First-principles data

When Nb5Mo [#123] is calculated with PET-OMat-S (machine-learned potential), the bulk modulus is 181 GPa.
We ran DFT (LDA) on SnSi6C [#111] (-2.4% biaxial strain parallel to (001)) and found that its calculated band gap is 0.00 eV.
When SiO2 [#155] (P = 10 GPa) is calculated with DFT-PBEsol (remark: without LO-TO splitting), the highest zone-center phonon is 1205 cm⁻¹. Measurements on SiO2 (rutile (stishovite), P42/mnm) at ambient pressure find a highest zone-centre phonon of 967 cm⁻¹ (Raman scattering).
When ordered In0.5Al0.5P0.5As0.5 [#25] (uniaxial strain ε = -1.5% along [001]) is calculated with evGW0@r²SCAN, the calculated band gap is 1.75 eV.
When BaCa3Se4 [Pm-3m] is calculated with OFR2, the hole mass (harmonic mean over directions) is 0.445 m_e.
When LaGaO3 [#194] is calculated with DFT-HSE06, the volume is 14.1 Å³ per atom. When LaGaO3 (Pnma) is measured, the volume is 11.78 Å³/atom (diffraction).
When SrCaMgTe3 [#15] is calculated with CAM-B3LYP (remark: without LO-TO splitting), the highest zone-center phonon is 219 cm⁻¹.
We ran WC on InPbSb [P63mc] and found that its shear modulus (Hill average) is 16.60 GPa, its Young's modulus (Hill average) is 43.41 GPa, its elastic constant C11 is 55.27 GPa, its elastic constant C12 is 32.23 GPa, its elastic constant C13 is 29.22 GPa and its elastic constant C33 is 47.77 GPa.